DFT results

| crystal | space group | case | functional | remark | result | expt. |
|---|---|---|---|---|---|---|
| BN | F-43m, no. 216 | uniaxial strain ∥ [110]: +2.4% | DFT-PBEsol | - | hole effective mass (harmonic mean over directions) 0.548 mₑ; E(ε) − E(0) 8.521 meV/atom; uniaxial stress (tension positive) 20.15 GPa | - |
| Zr4CN3 | P4/mmm, no. 123 | - | DFT-PBE | - | calculated band gap Eg 0.00 eV | - |
| zinc-blende SiC | - | under uniaxial strain of -2.4% in the [110] direction, other dimensions fixed | GFN1-xTB (tight binding) | - | calculated minimum direct band gap 3.711 eV | unstrained SiC (3C, F-43m): smallest direct gap 6.0 eV (298 K) |
| anti-NiAs-type NbN | - | - | PET-OMAD-S (machine-learned potential) | - | isotropic shear modulus μ (Hill approximation) 171.6 GPa; Young's modulus (Voigt–Reuss–Hill average) 430.9 GPa; stiffness matrix element C11 504.7 GPa; stiffness matrix element C12 194.7 GPa; stiffness matrix element C13 178.5 GPa; stiffness matrix element C33 534.9 GPa | NbN (hexagonal epsilon-NbN, P63/mmc): shear modulus 200.5 GPa (ceramic, 300 K, ultrasonic interferometry); NbN (ε, hexagonal, P63/mmc): Young's modulus 483.4 GPa |
| K4BrF3 | Pm-3m, no. 221 | - | DFT (LDA) | doubtful: the cell and its end members may not have kept one structure | mixing energy relative to KF and KBr in the Fm-3m structure 198.6 meV/atom | - |
| GaAlBP3 | P3m1, no. 156 | - | PET-OMat-S (machine-learned potential) | - | atomic volume 17.7 Å^3/atom | - |
| BaCd3F8 | Pm-3m, no. 221 | - | DFT (LDA) | - | ε(0) 8.7 | - |
| TaMo2 | I4/mmm, no. 139 | - | EAM (force field) | - | stiffness matrix element C44 103.5 GPa; Hill-averaged Poisson ratio 0.316; speed of sound (longitudinal, polycrystalline) 5.417 km s⁻¹; transverse elastic wave velocity in the polycrystal 2.812 km s⁻¹; Debye temperature ΘD from the average sound velocity 369.5 K | - |
| BeMoO4 | I-4, no. 82 | - | DFT-PBEsol | doubtful | hole effective mass (harmonic mean over directions) 2.407 mₑ | - |
| rock-salt ScSb | - | pressurized to 6 GPa | DFT-PBEsol | - | e-ph coupling constant 0.117; electronic MFP λe (T = 300 K) 27.20 nm | - |
| AuCu I | - | +1% (001) biaxial strain | DFT-PBEsol | - | lowest zone-center optical phonon frequency (negative if imaginary) 159.7 cm-1 | - |
| AgScS2 | R-3m, no. 166 | - | PW91 | - | hole effective mass (harmonic mean over directions) 0.319 mₑ | - |